Calculated properties

When CaSi2 (P-3m1) is measured, the volume is 22.25 Å³/atom (diffraction). At the hybrid DFT (HSE06) level, AlB2-type CaSi2 shows a volume of 20.3 Å³/atom.
According to DFT (r2SCAN), chalcopyrite AlCuS2 (I-42d, no. 122) (-1.5% equibiaxial strain in (110)) has an energy relative to the unstrained cell of 4.254 meV/atom and a mean in-plane stress, positive in tension of -2.487 GPa.